Simulation summary

## Bi2SnPb (P3m1, trigonal)
PBE results
length of lattice vector a: 5.062 Å
c lattice constant: 6.980 Å
mass density: 7.977 g/cc
nearest-neighbor distance averaged over all atoms: 3.158 Å
shortest Sn–neighbor distance in the first coordination shell: 3.157 Å
longest Sn–neighbour distance in the first coordination sphere: 3.694 Å

## HoFe5Al7 (Imm2)
PBE results
length of lattice vector a: 5.009 Å
unit-cell edge length b: 8.644 Å
c lattice constant: 8.634 Å

## InGaPSb (R3m)
PBE results
remark: doubtful
Voigt–Reuss–Hill shear modulus: 28.81 GPa
aggregate Young's modulus Y (VRH): 72.80 GPa
C11: 94.58 GPa
C12: 34.01 GPa
C13: 24.72 GPa
C33: 105.2 GPa

## Sr2NbTiO6 (P4/mmm)
rSCAN results
remark: doubtful: it includes the strain energy of another functional's geometry
enthalpy of formation: -3.35 eV per atom

## rock salt InN (Fm-3m, cubic)
LDA results
θD from the mean sound velocity: 509.9 K
lab value: InN (wurtzite, P63mc): Debye temperature 660 K (calorimetric, calorimetry)

## InSc2N3 (P-3m1, trigonal), +2.4% shear strain between [0001] and [1-100]
HSE06 results
theoretical band gap: 1.51 eV

## Al5P3As2 (I-4m2, tetragonal)
HSE06 results
theoretical Eg (direct): 2.346 eV

## Co4FeCrGe2 (R-3m, rhombohedral)
PET-OMat-S (machine-learned potential) results
cell volume per atom: 11.9 A^3/atom

## Pb3HfTi2O9 (Cmmm)
mBJ results
remark: doubtful
CBM effective mass: 1.19 m_0

## In2Ga2Se3Te (P3m1)
PBE+D3(BJ) results
length of lattice vector a: 3.981 Å
c lattice constant: 16.43 Å
mass density: 5.402 g/cc
nearest-neighbor distance averaged over all atoms: 2.611 Å

## Ga2InAs2Sb (Imm2, orthorhombic), -2% biaxial strain in the (001) plane
PBEsol results
lowest Γ-point phonon frequency excluding acoustic modes (imaginary reported as negative): 39.33 cm-1

## WSi2 (P6/mmm, hexagonal)
PBEsol results
cell volume per atom: 13.7 A^3/atom
lab value: WSi2 (I4/mmm): volume 13.48 Å³/atom (diffraction)

## PtO2, two-dimensional crystal
LDA results
lowest Γ-point phonon frequency excluding acoustic modes (imaginary reported as negative): 507.8 cm-1

## Al2Ga4P3Sb3 (Pm, monoclinic)
PBEsol results
mass density: 4.508 g/cc
nearest-neighbor distance averaged over all atoms: 2.430 Å
length of lattice vector a: 7.089 Å
unit-cell edge length b: 4.090 Å
c lattice constant: 10.05 Å
conventional unit cell angle β: 90.05 °

## SnGe5Se2Te4 (Cm, monoclinic), -1% uniaxial strain along [001]
HSE06@PBE results
remark: doubtful: the step to a band edge, which was taken from another method's bands, may not hold here
theoretical Eg (direct): 0.953 eV

## InF3 (Pm-3m, cubic), -2.4% biaxial strain in the (001) plane
PBEsol results
strain energy per atom: 18.60 meV per atom
half-trace of the in-plane stress tensor (compression negative): -7.058 GPa

## SnTe, two-dimensional crystal, +1.5% uniaxial strain in its plane, at right angles to a shortest lattice vector
RPBE results
remark: doubtful: the k-points may have missed a band edge, or a crossing of bands
theoretical band gap: 0.55 eV

## SnTa3S6 (P6_3/mcm, hexagonal)
PBEsol results
remark: doubtful
density of states N(E) averaged over approximately EF ± 0.4 eV: 0.258 states/eV per atom

## Bi2S3, sheet, +2% biaxial strain in its plane
PBEsol results
orientationally averaged effective hole mass (harmonic average): 1.013 m_0
strain energy per atom: 6.128 meV per atom
mean normal membrane stress (tension positive): 1.771 N/m

## MgZn5O6 (P-4m2), +0.75% uniaxial strain along [100]
PET-OMAD-S (machine-learned potential) results
cell volume per atom: 11.8 A^3/atom

## wurtzite InAs (P6_3mc, hexagonal), -1% biaxial strain in the (0001) plane
SevenNet-0 (machine-learned potential) results
remark: without LO-TO splitting
maximum zone-center phonon frequency (no LO-TO splitting): 192 cm-1
lab value: InAs (P63mc): highest zone-centre phonon 217.2 cm⁻¹ (nanostructure, 78 K, Raman scattering)

## NbP (P-6m2, hexagonal)
r²SCAN results
cell volume per atom: 16.0 A^3/atom

## ZnMgSe2 (R3m, rhombohedral), at 4.5 GPa
GLLB-SC results
orientationally averaged effective hole mass (harmonic average): 0.395 m_0

## InGaO3 (I4/mcm)
PBEsol results
cell volume per atom: 10.8 A^3/atom
lab value: InGaO3 (P63/mmc): volume 11.42 Å³/atom (diffraction)